{"compound": "Cd3SSe2", "space_group": "Cm", "system": "-1.5% uniaxial strain along [001], other dimensions held", "method": "r2SCAN", "electron effective mass m* [mₑ]": 0.12}
{"compound": "Ta4N5", "space_group": "I4/m", "method": "SevenNet-l3i5 (machine-learned potential)", "volume [Å³ per atom]": 11.4}
{"compound": "zinc-blende SiC", "system": "-0.5% (001) biaxial strain", "method": "PBE", "lowest ω_opt(Γ) (< 0 if imaginary) [cm⁻¹]": 780.3, "ε∞ (isotropic average)": 6.985, "static refractive index n(0) averaged over directions": 2.643, "Δn (ne − no)": 0.008, "experiment": "unstrained SiC (3C, F-43m): electronic permittivity 6.52 (index squared extrapolated to zero photon energy, refractive index extrapolation); unstrained SiC (moissanite, P63mc): size of the birefringence 0.043 (synthetic); unstrained SiC (β, F-43m): refractive index 2.63 (at 589 nm)"}
{"compound": "ZnSn2CaS4", "space_group": "P4mm, tetragonal", "system": "under 2 GPa", "method": "r2SCAN+rVV10", "volume [Å³ per atom]": 22.0}
{"compound": "Sn3Se2O4", "space_group": "C2", "method": "SCAN", "remark": "doubtful: it includes the strain energy of another functional's geometry", "ΔEf [eV per atom]": -1.00}
{"compound": "Ge3Si2C", "space_group": "I-4m2, tetragonal", "method": "r2SCAN", "second-order elastic constant C44 [GPa]": 87.88, "ν (Hill average)": 0.206, "empirical Vickers hardness estimate [GPa]": 11.20, "polycrystalline P-wave velocity [km/s]": 6.747, "shear sound speed (polycrystalline) [km/s]": 4.107, "Debye temperature from elastic constants [K]": 515.3}
{"compound": "NbVS4", "system": "2D sheet, uniaxial strain of -2% parallel to the shortest primitive vector", "method": "LDA", "calculated band gap [eV]": 0.00}
{"compound": "NiCo11Mo2Ta2", "space_group": "Amm2, orthorhombic", "system": "-1.5% (001) biaxial strain", "method": "PBEsol", "remark": "doubtful", "elastic strain energy [meV atom⁻¹]": 8.664}
{"compound": "alpha-cristobalite SiO2", "space_group": "P41212", "method": "PBE", "total-energy difference E − E_P3221 [meV atom⁻¹]": -6.25}
{"compound": "δ-Ni3Nb", "method": "PBEsol", "volume [Å³ per atom]": 11.9, "experiment": "volume 12.44 Å³/atom (diffraction)"}
{"compound": "SnSiGe2", "space_group": "I-42d", "system": "+1% uniaxial strain along [001]", "method": "GFN1-xTB (tight binding)", "lowest ω_opt(Γ) (< 0 if imaginary) [cm⁻¹]": 42.28}
{"compound": "Mo2W5", "space_group": "Fmmm, orthorhombic", "system": "-1.5% (001) biaxial strain", "method": "PBE", "volume [Å³ per atom]": 15.8}
{"compound": "ordered Hf0.5Ti0.5O2", "space_group": "P21/c, monoclinic", "method": "HSEsol", "calculated direct gap Eg,dir [eV]": 3.714}
{"compound": "CoAuNi2Si4", "space_group": "Pm", "method": "PW91", "ΔEf [eV per atom]": -0.29}
{"compound": "In4PO4I", "space_group": "C2/m, monoclinic", "system": "keeping the Bi4PO4I lattice", "method": "PBEsol", "calculated band gap [eV]": 0.00}
{"compound": "calcite-type ScBO3", "space_group": "R-3c", "system": "+1% biaxial strain in the (11-20) plane", "method": "CHGNet 0.3.0 (machine-learned potential)", "elastic strain energy [meV atom⁻¹]": 1.508, "average in-plane stress (tensile positive) [GPa]": 2.378}